DFT results

When zabuyelite (Li₂CO₃) is calculated with r2SCAN, the calculated minimum direct band gap is 5.96 eV. In the lab, it shows an optical gap of 7.5 eV (roughly, between 7.1 and 7.6 eV by the onset's assumed shape, at 295 K, by reflection electron energy loss spectroscopy).

When rock-salt SrSe [Fm3̄m] is calculated with B3LYP, the Γ-point TO mode frequency is 124 1/cm. When it is measured, the zone-centre TO phonon is 141 cm⁻¹.

We ran r2SCANh on hcp Gd [P6₃/mmc] and found that its lattice constant a is 3.654 Å and its cell parameter along the c axis is 5.956 Å. Measurements on it find a = 3.636, c = 5.783 Å (α, hcp).

When Bi4Si3O12 [I-43d] is calculated with HSE06, the lattice constant a is 10.359 Å. In experiments on Bi4Si3O12 (I-43d), a = 10.3 Å (eulytite, neutron diffraction).

When AgTaO3 [R3c] is calculated with r2SCAN+D3, the atomic volume is 12.0 Å³/atom. Measurements on it find a volume of 12.10 Å³/atom (diffraction).

We ran rVV10 on CsSCN [Pnma] and found that its formation enthalpy is -0.55 eV per atom. Experimentally, CsSCN (Pnma) has a formation enthalpy of -50 kcal/mol (298 K, thiocyanate).

We ran vdW-DF3-opt2 on orthorhombic ZnSb [Pbca] and found that its longitudinal elastic wave velocity is 3.77 km s⁻¹, its transverse sound speed cT is 2.16 km s⁻¹ and its θ_Debye is 244 K. Experimentally, ZnSb (Pbca) has a longitudinal speed of sound of 3.91 km/s (at room temperature, from ultrasonic elastic constants), a transverse speed of sound of 2.25 km/s (at room temperature, from ultrasonic elastic constants) and a Debye temperature of 225 K (orthorhombic, 80 K).

When TiBr₄ [Pa3̄] is calculated with r2SCAN-L, the calculated band gap Eg is 2.82 eV.